| Crystal | Space group | Case | experiment | Functional | Remark | Result |
|---|---|---|---|---|---|---|
| LuO4Ta | Pc, monoclinic | - | - | SevenNet-0 (machine-learned potential) | - | ΔEf -3.3 eV atom⁻¹ |
| NbSn2S6 | P-3m1 | at 2 GPa | - | r²SCAN+rVV10 | - | atomic volume 21 Å³ per atom |
| Al2Ru | I4/mmm, tetragonal | ε_[100] = +1%, uniaxial | - | PBE | without LO-TO splitting | maximum zone-center phonon frequency (no LO-TO splitting) 439 cm-1 |
| Al2NiTa | I4/mmm, tetragonal | pressure: 1.5 GPa | - | PBE | - | calculated energy band gap 0.0 eV |
| CrNbO4 | Cmcm, orthorhombic | - | CrNbO4 (alloy, P42/mnm): band gap = 2.39 eV (UV-vis diffuse reflectance) | PBEsol | - | calculated energy band gap 0.9 eV |
| δ-MoN | P63mc, hexagonal | ε_[0001] = +1.5%, uniaxial | - | PBE | doubtful | strain-induced change in total energy 3.972 meV/atom |
| NiRu | P4/mmm, tetragonal | ε_[100] = +1.5%, uniaxial | - | PBEsol | - | atomic volume 12 Å³ per atom |
| Ba3O4Sr | Pm-3m, cubic | - | - | rigid-ion Morse (force field) | - | atomic volume 20 Å³ per atom |